[MACE-MPA-0 (machine-learned potential)] Ca2Bi2O5 (space group P2_1/c): bulk modulus = 45 GPa
[SevenNet-l3i5 (machine-learned potential)] Mo2Ni3P (space group P6_3/mmc): volume = 12 Å³ per atom
[DFT-r2SCAN] In2GaAlS6 (space group R3) (remark: doubtful: it includes the strain energy of another functional's geometry): formation energy = -0.8 eV per atom
[DFT-PBE] MnP-type CrP (space group Pnma): volume = 12 Å³ per atom; vs measured: volume 12.47 Å³/atom (diffraction)
[DFT-PBE] Mn3Sn (space group P63/mmc), spins alternating (0001) planes: density of states within about 0.2 eV of the Fermi level = 0.682 states/eV per atom, largest spin moment on one atom = 2.029 μB, energy relative to the ferromagnetic start = -36.99 meV per Mn atom; vs measured: Mn3Sn (P63/mmc): ordered moment 3 μB (for Mn, by neutron diffraction)
[GFN1-xTB (tight binding)] rock-salt TiC (space group Fm-3m): bulk modulus = 273 GPa; vs measured: bulk modulus 242 GPa (cubic, polycrystal, 293 K)
[DFT-PBEsol] SrAl2Si2 (space group P-3m1), +2% uniaxial strain along [0001]: mean transverse strain = -0.328 %
[DFT-r2SCAN] InS (space group I4/mcm), +2.25% uniaxial strain along [110], other dimensions held: calculated band gap = 0.5 eV; vs measured: unstrained InS (β, orthorhombic, Pnnm): band gap 2.07 eV (indirect)